First-principles data

Calculations on SnSi3C2Ge2 in Pm (+0.8% biaxial strain in the (010) plane) with r²SCAN yield a D(E) averaged from about 0.2 eV below to about 0.2 eV above E_F of 0.041 states/eV per atom, an energy difference ΔE with respect to the unstrained lattice of 1.797 meV atom⁻¹ and a mean in-plane stress σ_∥ (positive = tensile) of 2.212 GPa.
Calculations on hexagonal Na4CaCS in P-6m2 ([11-20], [0001] shear strain component = +4.5%) with TPSS (remark: doubtful) yield a D(E) averaged from about 0.2 eV below to about 0.2 eV above E_F of 0.113 states/eV per atom.
With LDA, we obtain for Sn2GeSi2 in Imm2 (+1.2% uniaxial strain along [100]) a D(E) averaged from about 0.2 eV below to about 0.2 eV above E_F of 0.043 states/eV per atom, an energy difference ΔE with respect to the unstrained lattice of 1.225 meV atom⁻¹ and a uniaxial stress (tension positive) of 1.295 GPa.
Calculations on cubic CoAg in Pm-3m with WC yield a D(E) averaged from about 0.2 eV below to about 0.2 eV above E_F of 1.105 states/eV per atom, an avg. Fermi velocity v_F of 3.041 10⁵ m/s, a spin polarization ratio near the Fermi energy of -72.99 % and a maximum atom-resolved spin moment of 1.653 μB.
With r²SCAN, we obtain for trigonal AlB3N2P2 in P3m1 (-1.2% (0001) biaxial strain) a D(E) averaged from about 0.2 eV below to about 0.2 eV above E_F of 0.153 states/eV per atom.
With GGA-PBEsol, we obtain for rhombohedral Hf3Nb2N5 in R-3m (P = 6 GPa) a D(E) averaged from about 0.2 eV below to about 0.2 eV above E_F of 0.339 states/eV per atom.
Calculations on orthorhombic MgPdF4 in Cmmm with r²SCAN yield a D(E) averaged from about 0.2 eV below to about 0.2 eV above E_F of 0.909 states/eV per atom.
Calculations on B2 IrAl with GGA-PBE (remark: doubtful) yield a D(E) averaged from about 0.2 eV below to about 0.2 eV above E_F of 0.236 states/eV per atom.
Calculations on tetragonal Pt3Au5 in P4mm with GGA-PBEsol yield a D(E) averaged from about 0.2 eV below to about 0.2 eV above E_F of 0.657 states/eV per atom.
With vdW-DF, we obtain for hexagonal V2InC in P6_3/mmc (+3% (0001) biaxial strain) a D(E) averaged from about 0.2 eV below to about 0.2 eV above E_F of 0.804 states/eV per atom.
With revPBE, we obtain for orthorhombic MnCoB2 in Pmn2_1 (+1.6% [100] uniaxial strain) a D(E) averaged from about 0.2 eV below to about 0.2 eV above E_F of 0.488 states/eV per atom, a spin polarization ratio near the Fermi energy of -50.61 % and a maximum atom-resolved spin moment of 1.766 μB.
Calculations on aluminum with GGA-PBEsol yield a D(E) averaged from about 0.2 eV below to about 0.2 eV above E_F of 0.391 states/eV per atom, an avg. Fermi velocity v_F of 14.95 10⁵ m/s, a G_Hill of 34.73 GPa, an E_Hill of 91.45 GPa, a stiffness matrix element C11 of 122.2 GPa and a stiffness matrix element C12 of 63.49 GPa. Measurements on Al (Fm-3m) find a shear modulus of 26.1 GPa, a Young's modulus of 70 GPa (fcc), a C11 of 108.2 GPa (single crystal, 293 K, isothermal) and a C12 of 60.4 GPa (at room temperature, on a single crystal).
Calculations on trigonal TaNbCN in P3m1 (P = 2.5 GPa) with GGA-PBE yield a D(E) averaged from about 0.2 eV below to about 0.2 eV above E_F of 0.396 states/eV per atom and an avg. Fermi velocity v_F of 4.563 10⁵ m/s.
Calculations on rhombohedral ordered Sn0.25Ge0.75 in R3m (-1% (11-20) biaxial strain) with LDA yield a D(E) averaged from about 0.2 eV below to about 0.2 eV above E_F of 0.069 states/eV per atom.
Calculations on TiSSe in P3m1 with PBE+D3(BJ) yield a D(E) averaged from about 0.2 eV below to about 0.2 eV above E_F of 0.253 states/eV per atom, an avg. Fermi velocity v_F of 3.642 10⁵ m/s, a G_Hill of 31.62 GPa, an E_Hill of 76.33 GPa, a stiffness matrix element C11 of 126.6 GPa and a stiffness matrix element C12 of 27.12 GPa.
With GGA-PBEsol, we obtain for Ta2Si in I4/mcm a D(E) averaged from about 0.2 eV below to about 0.2 eV above E_F of 0.557 states/eV per atom, a direction-averaged Drude plasma frequency of 3.367 eV, a Drude ħω_p (ab-plane component) of 3.102 eV, an unscreened plasma frequency along c of 3.842 eV, a direction-averaged resistivity scaling figure of merit (ρ_0λ) of 18.26 10⁻¹⁶ Ω m² and a ρλ figure of merit for basal-plane transport of 19.43 10⁻¹⁶ Ω m².